Computed values

ReW2Mo in Ama2; PBE; average DOS within approximately ±0.4 eV of the Fermi level: 0.742 states/eV per atom; enthalpy of mixing ΔH_mix from the Pm-3n end members W3Re and Mo3Re: -5.603 meV/atom
ZrCu2P2 in P-3m1, (0001) surface, 6.1 Å thick layer; PBEsol; average nearest-neighbour interatomic distance: 2.298 Å; slab thickness between the outermost nuclei: 3.764 Å; minimum nearest-neighbour distance: 2.197 Å
Ag2CO3 in P2_1/m, (001) surface, 9.8 Å thick layer; r2SCAN; electron affinity (EA): 4.99 eV
LiS in P6_3/mmc; LDA; formation energy: -1.07 eV per atom
TeSeO6 in C2; PBE+D3(BJ); static dielectric constant: 8.4
MnCdBr4, isolated sheet; WC (remark: doubtful); directionally averaged hole effective mass (harmonic mean): 0.950 m0
HgKAs in P6_3/mmc, Ga incorporated on the Hg sublattice, substituted fraction x = 1/8; r2SCAN; ΔE_sub: 0.18 eV
GaLiSe2 in R3m; HSE06; computed minimum direct energy gap: 0.820 eV; vs measured: GaLiSe2 (Pna21): band gap 3.66 eV (at 80 K, from the optical absorption edge, on a single crystal)
Si2CGe in Pm, neutral Ge vacancy (site 1 of 2), 32-site supercell, all Δμ = 0 relative to the elemental phases; PBEsol; formation energy E_f: 1.38 eV
NbYLa2O7 in Ama2; PBE; computed band gap Eg: 3.04 eV
SnIn2Ag3 in P4/mmm; LDA; average DOS within approximately ±0.4 eV of the Fermi level: 0.367 states/eV per atom
ZrHfO4 in Pmmn, (010) surface, 3.6 Å thick layer; PBEsol; electron affinity (EA): 2.51 eV
CdPbTe2 in R3m; HSE06@PBE; computed band gap Eg: 0.86 eV
BN in Fmm2, C incorporated on the N sublattice, +0.75% (010) epitaxial strain, dopant fraction 1/12; LDA; total spin moment per cell: 0.939 μ_B; largest atomic spin magnetic moment: 0.159 μ_B
Mo3TaN4 in P-6m2, neutral antisite Mo on the Ta sublattice, 32-site supercell, all Δμ = 0 relative to the elemental phases; SevenNet-l3i5 (machine-learned potential); formation energy E_f: 0.42 eV
WMoSe2S2 in P3m1, neutral Se vacancy (site 3 of 4), 36-atom cell, from the pure elements; r2SCAN+rVV10; formation energy E_f: 2.83 eV
NaBeAs in P63/mmc, (11-20) surface, 5.7 Å film; BLYP; surface energy γ: 0.64 J m-2
ScSbO4 in I-4, Lu substituting for Sc, 1 in 8; r2SCAN; ΔE_sub: 0.02 eV
4Hb-TaSe2 in P6_3/mmc, isolated sheet, layer count 3; PBE+D3(BJ); average DOS within approximately ±0.2 eV of the Fermi level: 0.582 states/eV per atom
LaNaO2, (110)-oriented slab, around 8 angstroms thick, outermost lanthanum swapped out for dysprosium; PBE; magnetic moment per atom: 0.50 μ_B/atom
Mg4CdS5 in I-4m2; HSE03; computed minimum direct energy gap: 3.591 eV
LuTe3, isolated sheet; PBE (remark: doubtful); average DOS within approximately ±0.4 eV of the Fermi level: 0.267 states/eV per atom
SnZrS2Se2 in P3m1, Br incorporated on the S sublattice (next to 3 Sn), substituted fraction x = 1/8; LDA (remark: doubtful: it includes the strain energy of another functional's geometry); ΔE_sub: -0.37 eV
α-NiS in P6_3/mmc, (11-20) surface, 3.4 Å thick layer; PBE; computed band gap Eg: 0.00 eV; vs measured: bulk NiS (hexagonal NiAs-type, low-temperature phase, P63/mmc): band gap 0.15 eV (single crystal, optical reflectivity)